DFT results

Task: estimate the PBE+D3(BJ) result for PtS2 (P-3m1) (+1.6% biaxial strain in the (0001) plane).
Answer: lowest q = 0 optical phonon frequency ν_opt (minus sign if imaginary) 286.0 cm^-1

Task: estimate the MACE-MPA-0 (machine-learned potential) result for tetragonal In₂CdSe₄ (#121) (ε_biax = +1.2% in the (001) plane).
Answer: mean atomic volume 30.9 Å³/atom

Task: estimate the LDA result for hexagonal NbSeTe (#187) (remark: doubtful: it includes the strain energy of another functional's geometry).
Answer: heat of formation -0.66 eV atom⁻¹

Q: What does LDA give for triclinic SrCsBr₃ (#1)?
A: The mean atomic volume is 38.6 Å³/atom.

Q: What does MACE-MPA-0 (machine-learned potential) give for ZrTiGe2S8 (Immm) (remark: without LO-TO splitting)?
A: The highest-frequency Γ mode without LO–TO splitting is 360 cm^-1.

Task: estimate the rev-vdW-DF2 result for orthorhombic SnSi₂ (#44) (strained +3.38% in shear between [010] and [001]).
Answer: harmonic average of the effective mass of holes over crystal directions 0.127 m_e, elastic strain energy 4.847 meV/atom and shear stress 1.819 GPa

Task: estimate the PBEsol result for tetragonal ordered Ga₀.₁₂₅Al₀.₈₇₅As (#115) (ε_biax = +3% in the (001) plane).
Answer: lowest q = 0 optical phonon frequency ν_opt (minus sign if imaginary) 80.62 cm^-1

Task: estimate the HSE06 result for orthorhombic CrTiO₄ (#31).
Answer: maximum spin magnetic moment on a single atom 1.736 μB

Task: estimate the rev-vdW-DF2 result for trigonal ordered Bi₂Se₀.₅S₀.₅ (#156).
Answer: heat of formation -0.19 eV atom⁻¹

Task: estimate the HSE06@PBE result for SiC (P3m1) (+2% uniaxial strain along [0001]).
Answer: calculated band gap 2.62 eV
Experimentally, unstrained SiC (α, P63mc) has a band gap of 3.03 eV.

Q: What does SCAN give for rutile WO2 (P42/mnm)?
A: The electronic density of states near the Fermi level (within about 0.2 eV) is 0.247 states/eV per atom.

Q: What does AM05 give for tetragonal RuFe (#129)?
A: The mean atomic volume is 12.0 Å³/atom.

Task: estimate the MACE-MPA-0 (machine-learned potential) result for trigonal Sc₂YLaO₆ (#164).
Answer: mean atomic volume 14.5 Å³/atom

Task: estimate the LDA result for a sheet of FeCoO4.
Answer: workfunction 7.89 eV

Task: estimate the PBE result for orthorhombic MoGeSi (#63) (remark: doubtful).
Answer: electronic density of states near the Fermi level (within about 0.2 eV) 0.135 states/eV per atom

Q: What does PBEsol give for SiGe (Pmna)?
A: The harmonic average of the effective mass of holes over crystal directions is 0.147 m_e.

Task: estimate the PBEsol result for orthorhombic ordered Zr₀.₂₅Hf₀.₇₅O₂ (#21).
Answer: density 7.447 g/cm3, mean nearest-neighbour (NN) spacing 2.061 angstrom, a-axis lattice constant 5.652 angstrom, b 10.54 angstrom, unit-cell edge length c 5.652 angstrom and ⟨d_NN⟩ (Hf site, 6-fold coordination) 2.083 angstrom

Task: estimate the WC result for Pd2PtCo3O6 (C2/m).
Answer: electronic density of states near the Fermi level (within about 0.4 eV) 0.330 states/eV per atom

Q: What does LDA give for cubic SnPbSr₂O₆ (#225)?
A: The calculated band gap is 0.00 eV.

Task: estimate the r2SCAN result for NiAs-type NiBi (P63/mmc) (-1% uniaxial strain along [0001]).
Answer: mean atomic volume 19.2 Å³/atom

Q: What does PBEsol give for orthorhombic FeMgF₄ (#65)?
A: The distance from iron to the furthest atom in its first coordination sphere is 2.086 angstrom.

Q: What does EAM (force field) give for cubic PbAu₂ (#227) (ε_biax = +2.4% in the (110) plane) (remark: without LO-TO splitting)?
A: The highest-frequency Γ mode without LO–TO splitting is 125 cm^-1.

Q: What does PET-OMAD-S (machine-learned potential) give for CdTiSb2 (R3m)?
A: The mean atomic volume is 26.0 Å³/atom.

Task: estimate the revPBE+D3 result for chalcopyrite MgSiN₂.
Answer: C33 195.0 GPa, C44 168.4 GPa, Poisson's ratio from the Hill-averaged bulk and shear moduli 0.261, speed of sound (longitudinal, polycrystalline) 9.953 km s⁻¹, polycrystalline transverse sound velocity 5.661 km s⁻¹ and θ_D^el 849.7 K
In experiments on MgSiN2 (Pna21), the Poisson's ratio is 0.246 (powder), the longitudinal speed of sound is 10.33 km/s (polycrystal), the transverse speed of sound is 5.99 km/s (polycrystal) and the Debye temperature is 900 K (polycrystal, from elastic constants).